Crystal; Symmetry; Case; Functional; Remark; Result; measured
Zn4InAlO7; P63/mmc; -; PBE; -; "density 5.507 g/cm³; mean distance to the nearest neighbour 1.978 Å; lattice constant a 3.288 Å; lattice constant c 33.20 Å; mean distance from the Al site to its 5 nearest neighbours 1.899 Å"; a = 3.277, c = 32.72 Å ((1,4)-type)
B2 IrAl; Pm-3m; -; PBEsol; -; "density 13.61 g/cm³; mean distance to the nearest neighbour 2.590 Å; lattice constant a 2.991 Å; mean distance from the Ir site to its 8 nearest neighbours 2.590 Å"; density 13.709 g/cm³ (X-ray), a = 2.983 Å (CsCl type)
Ba3MgSi8; Cmmm, no. 65; -; PBEsol; -; "density 3.909 g/cm³; mean distance to the nearest neighbour 2.658 Å; lattice constant a 8.439 Å; lattice constant b 9.818 Å; lattice constant c 6.779 Å; mean distance from the Mg site to its 12 nearest neighbours 3.361 Å"; -
BaCr2As2; I4/mmm, no. 139; -; PBE; not the ground state; "density 5.904 g/cm³; mean distance to the nearest neighbour 2.659 Å; lattice constant a 4.114 Å; lattice constant c 13.00 Å; mean distance from the Cr site to its 4 nearest neighbours 2.453 Å"; a = 3.95, c = 13.605 Å (ThCr2Si2 type tetragonal, 2 K, powder neutron diffraction)
indium(III) fluoride (InF3); Pm-3m, no. 221; -; PBEsol; -; "density 4.005 g/cm³; mean distance to the nearest neighbour 2.073 Å; lattice constant a 4.145 Å; mean distance from the In site to its 6 nearest neighbours 2.073 Å"; InF3 (hexagonal, R-3c): density 4.39 g/cm³ (298 K)
Ag2P; P6/mmm; -; PBE; -; "density 7.653 g/cm³; mean distance to the nearest neighbour 2.742 Å; lattice constant a 4.734 Å; lattice constant c 2.758 Å; mean distance from the P site to its 14 nearest neighbours 3.018 Å"; -
SrSbP; P4/nmm, no. 129; -; r²SCAN; -; "density 4.578 g/cm³; mean distance to the nearest neighbour 2.657 Å; lattice constant a 4.446 Å; lattice constant c 8.823 Å; mean distance from the Sb site to its first shell of neighbours 2.465 Å"; -
CuGaBiI; P63mc; -; PBE; -; "density 6.184 g/cm³; mean distance to the nearest neighbour 2.606 Å; lattice constant a 5.018 Å; lattice constant c 11.55 Å; mean distance from the Cu site to its 4 nearest neighbours 2.722 Å"; -
IrAg3; Pmm2, no. 25; -; PBEsol; -; "density 13.50 g/cm³; mean distance to the nearest neighbour 2.727 Å; lattice constant a 2.727 Å; lattice constant b 4.715 Å; lattice constant c 4.935 Å; mean distance from the Ir site to its 12 nearest neighbours 2.817 Å"; -
AuNi6Al; P4/mmm, no. 123; -; PBEsol; -; "density 10.42 g/cm³; mean distance to the nearest neighbour 2.491 Å; lattice constant a 3.583 Å; lattice constant c 7.151 Å; mean distance from the Au site to its 12 nearest neighbours 2.569 Å"; -
ordered Hf0.5Zr0.5C; Fd-3m, no. 227; -; PBEsol; -; "density 9.758 g/cm³; mean distance to the nearest neighbour 2.317 Å; lattice constant a 9.282 Å"; -
In6PAs5; P3m1, no. 156; -; PBEsol; -; "density 5.449 g/cm³; mean distance to the nearest neighbour 2.614 Å; lattice constant a 4.284 Å; lattice constant c 20.98 Å; mean distance from the In site to its 4 nearest neighbours 2.624 Å"; -
Co2Ag; P4/mmm, no. 123; -; PBEsol; -; "density 7.800 g/cm³; mean distance to the nearest neighbour 2.509 Å; lattice constant a 4.271 Å; lattice constant c 2.635 Å; mean distance from the Ag site to its 10 nearest neighbours 2.534 Å"; -
hexagonal Laves phase Fe2Ta; -; -; PBE; -; "density 12.51 g/cm³; mean distance to the nearest neighbour 2.519 Å; lattice constant a 4.783 Å; lattice constant c 7.842 Å; mean distance from the Ta site to its 16 nearest neighbours 2.838 Å"; a = 4.8, c = 7.84 Å (MgZn2 type (C14))
zinc-blende Si0.5Ge0.5; -; (001) plane strained biaxially by -1.5%; PBEsol; -; "density 3.972 g/cm³; mean distance to the nearest neighbour 2.392 Å; shortest distance from Ge to its first shell of neighbours 2.392 Å; longest distance from Ge to its first shell of neighbours 2.392 Å; strain normal to the (001) plane 1.158 %"; -
GeZrTi2O8; P-4m2, no. 115; -; PBEsol; -; "density 5.330 g/cm³; mean distance to the nearest neighbour 1.921 Å; lattice constant a 3.398 Å; lattice constant c 10.46 Å; mean distance from the Ge site to its 4 nearest neighbours 1.898 Å"; -